Within r2SCAN meta-GGA, a (21-30) slab of La2RuAl3 (P63/mmc) is found to have a vacuum work function of 3.12 eV.

Bi2Mg6O9 (P-3) was studied in HSE06 hybrid DFT, where its computed VBM–CBM gap equals 3.69 eV.

KRh2HgPb5 (I4/mcm) was studied in r2SCAN meta-GGA, where its formation energy per atom equals -0.15 eV per atom.

Ba2NbO4 (I4/mmm) was studied in r2SCAN meta-GGA, where its formation energy per atom equals -3.02 eV per atom.

Within r2SCAN meta-GGA, Ca2Bi2Mg2O9 (P-3c1) is found to have a computed VBM–CBM gap of 2.35 eV.

BePdSe2 (P42/mmc) was studied in HSE06 hybrid DFT, where its computed min. direct gap equals 1.80 eV and its computed band gap with SOC equals 1.12 eV.

A (001) slab of thorium molybdate (P212121) was studied in r2SCAN meta-GGA, where its E_surf equals 0.43 J/m2.

Within r2SCAN meta-GGA, ScPtAl (Imma) is found to have a shear modulus of 80 GPa and a Young's modulus of 205 GPa.

Within r2SCAN meta-GGA, a (103) slab of Fe2CoPt (P4/mmm) is found to have an E_surf of 2.25 J/m2.

A (10-1) slab of ordered Hf1.5Zr0.5N (C2/m) was studied in r2SCAN meta-GGA, where its vacuum work function equals 3.93 eV.

AgSbSiO5 (C2/c) was studied in r2SCAN meta-GGA, where its average volume per atom equals 12.2 Å³/atom.

Cs2(S7O22)(SO3) (P1) was studied in r2SCAN+rVV10, where its particle flatness (Wulff model) equals 1.35.

Within r2SCAN+rVV10, Pd3Pb3Bi4 (I422) is found to have a net magnetic moment μ of 0.00 μ_B/atom.

Sc3AsSe3 (Pm-3m) was studied in r2SCAN+rVV10, where its bulk modulus K equals 83 GPa.

CdNiSi2O6 (C2/c) was studied in r2SCAN+U, where its max. atomic moment equals 1.73 μ_B, its magnetisation μ0M equals 0.00 T and its energetic preference for ferromagnetism over the lowest-lying alternative ordering equals -2 meV per magnetic atom.

Within r2SCAN meta-GGA, barium zincate (Pnma) is found to have a net magnetic moment μ of 0.00 μ_B/atom.

Within G0W0 with the Wannier-Mott model (from r2SCAN), cubic K2Sn2O3 (remark: with the binding by the Wannier-Mott model) is found to have a computed Eg^opt (G0W0+BSE) of 2.51 eV and a lowest G₀W₀-BSE excitation energy at Q = 0 of 2.56 eV.

Within r2SCAN+rVV10, a (0001) slab of CaIn2Se4 (R-3m) is found to have a VBM depth below vacuum of 5.44 eV.

NaAlSe2 (I4/mcm) was studied in r2SCAN+rVV10, where its formation energy per atom equals -1.20 eV per atom.

Within r2SCAN meta-GGA, Rb4Nb4SbO6(B2O5)3(BO3) (P1) is found to have a calculated density of 3.75 g/cm^3, an energy above the convex hull of competing phases of 19 meV/atom and a cohesive energy Ec of 6.18 eV per atom.

Within r2SCAN+rVV10, RbSeS (C2/c) is found to have an average volume per atom of 31.5 Å³/atom.

LiZnSnSbO6 (Pnn2) was studied in r2SCAN+rVV10, where its net magnetic moment μ equals 0.00 μ_B/atom.

Within r2SCAN+rVV10, cesium uranate (Pbam) is found to have a bulk modulus K of 52 GPa.

Experiment gives KTa0.5Nb0.5O3 (alloy) a band gap of 3.6 eV. K2TaNbO6 (P4/mmm) was studied in HSE06 hybrid DFT, where its computed VBM–CBM gap equals 2.92 eV.

Within r2SCAN meta-GGA, KLa2CuMo4O16 (P1) is found to have an average volume per atom of 14.3 Å³/atom.

Within HSE06 without dispersion (on r2SCAN+D4's structures), B2TeO6 (P-1) (scheme: MBD, parts: layers) is found to have a HSE06 interlayer binding energy without van der Waals correction of -2.0 meV/Å^2.

A (010) slab of BaHgS2 (Pmc21) was studied in r2SCAN+rVV10, where its E_surf equals 0.62 J/m2.

In the lab, CaNiGa2 (Cmcm) shows a volume of 18.29 Å³/atom (293 K, diffraction). Within r2SCAN meta-GGA, CaNiGa2 (Cmcm) is found to have an average volume per atom of 18.0 Å³/atom.

The (001) surface of Pd4Ag3Hg (Cmcm) (sites: 1) was studied in RPA, on RPBE's structures, where its O adsorption energy (RPA) equals 1.36 eV, its OH adsorption energy E_ads calculated within the random-phase approximation (RPA) equals 0.58 eV and its ΔE_O* − ΔE_OH* at the RPA level equals 0.78 eV.

Ti2Al2C (P-3m1) was studied in r2SCAN+rVV10, where its shear modulus equals 100 GPa and its Young's modulus equals 239 GPa.

Gd4Cu2O (I4/mmm) was studied in r2SCAN meta-GGA, where its calculated density equals 8.26 g/cm^3, its energy above the convex hull of competing phases equals 87 meV/atom, its cohesive energy Ec equals 4.72 eV per atom and its DOS at the Fermi level equals 0.85 per eV per atom.

Within r2SCAN meta-GGA, HfPtSn (F-43m) is found to have a net magnetic moment μ of 0.00 μ_B/atom.